Within r2SCAN+D3(BJ), Ti substituting for Hf (6-fold site) in Hf2TaS5Te in P3m1 (1 in 8) (remark: doubtful) is found to have a density of electronic states g(E) within roughly 0.4 eV on either side of the Fermi level of 0.362 states/eV per atom.
A (0001) slab of Pd3 Rh2 (about 11 Å thick ({111} on the underlying cubic axes), with Co for the outermost Rh) was studied in DFT (PBEsol), where its nearest-neighbor distance averaged over all atoms equals 2.566 Å, its geometric thickness (center to center of the outermost atoms) equals 8.563 Å and its nearest-neighbour separation between a substitutional atom and the host film equals 2.529 Å.
Within HSE06 hybrid DFT, a (1 1 0)-oriented Co1 Ir4 surface in I4/m, tetragonal (12.6 Å film) (remark: doubtful: it includes the strain energy of another functional's geometry) is found to have a surface energy σ of 3.34 J m⁻².
ordered HfZr$_{0.75}$Ti$_{0.25}$O in Cm, monoclinic was studied in vdW-DF-cx, where its density of electronic states g(E) within roughly 0.4 eV on either side of the Fermi level equals 0.333 states/eV per atom.
Within r2SCAN meta-GGA, ordered Cu$_2$Si$_{0.5}$Ge$_{0.5}$S$_3$ in P1, triclinic is found to have an electron effective mass m* of 0.23 m_e.
Within DFT (PBEsol), a (0 0 1)-oriented Rh1 Sn4 surface in I4$_1$/acd, tetragonal (5.8 Å film) is found to have a vacuum work function of 4.21 eV.
Within HISS, Re substituting for Zn in ZnTe in P6422 (1 in 12) is found to have a calculated largest eigenvalue gap in the neighborhood of the Fermi level of 1.166 eV, a calculated energy gap between occupied and unoccupied states of 1.166 eV, a total magnetic moment per cell of 1 μ_B and a maximum local spin moment of 0.865 μ_B. Measurements on undoped ZnTe (sphalerite, F-43m) find a band gap of 2.25 eV (at Γ).
Te substituting for Cu (site 1 of 2) in famatinite Cu3SbS4 in I-42m (1 in 12) was studied in r2SCAN meta-GGA, where its lattice constant a equals 5.439 Å, its cell parameter along the c axis equals 10.88 Å, its average bond length at the dopant site (4 nearest neighbors) equals 2.833 Å and its ΔV$_{atom}$/V$_{atom}$ equals 3.823 %.
Within DFT (PBEsol), C3 Nb2 V1 W1 in R3m, rhombohedral is found to have a ΔE$_f$ of -0.39 eV atom⁻¹.
Within optB88-vdW, Bi1 Sb1 Sc2 in Pbcm, orthorhombic (remark: doubtful: it includes the strain energy of another functional's geometry) is found to have a ΔE$_f$ of -0.88 eV atom⁻¹.
Within HSE12s, Cu1 Ga2 V1 in P4/mmm, tetragonal is found to have a density of electronic states g(E) within roughly 0.4 eV on either side of the Fermi level of 0.231 states/eV per atom.
Within HSE06 hybrid DFT, Ca2 Ga1 Sr1 Zn8 in R-3m, rhombohedral is found to have a volume per atom of 19.8 Å³/atom.
The $\mathrm{V_{Cd}}^{0}$ defect (site 2 of 2) in ordered Cd$_{0.75}$Zn$_{0.25}$O in Cmmm, orthorhombic (32-atom cell) was studied in HSE06 hybrid DFT, where its calculated largest eigenvalue gap in the neighborhood of the Fermi level equals 0.790 eV, its calculated energy gap between occupied and unoccupied states equals 0.000 eV, its total magnetic moment per cell equals 2 μ_B and its maximum local spin moment equals 0.246 μ_B. When undoped Cd0.75Zn0.25O (alloy, Fm-3m) is measured, the optical gap is 2.8 eV.
a (0001)-oriented hexagonal YH$_3$O$_3$ surface in P6$_3$/m, hexagonal (3.5 Å film) was studied in HSE12s, where its ionization potential equals 7.41 eV.
The $\mathrm{Cl_{S}}$ defect in 2H-tantalum(IV) sulfide in P6$_3$/mmc, hexagonal (1 in 16) was studied in r2SCAN+D3(BJ) (remark: doubtful: the cells may differ in a second way, such as a distortion that only some of them made, so their differences needn't come from the stated change), where its density of electronic states g(E) within roughly 0.4 eV on either side of the Fermi level equals 0.472 states/eV per atom.
The $\mathrm{Mg_{Ge}}$ defect (4-fold site) in titanite-type CaGe$_2$O$_5$ in C2/c, monoclinic (12.5% Mg) was studied in r2SCAN meta-GGA, where its total magnetic moment per cell equals 2 μ_B and its maximum local spin moment equals 0.506 μ_B.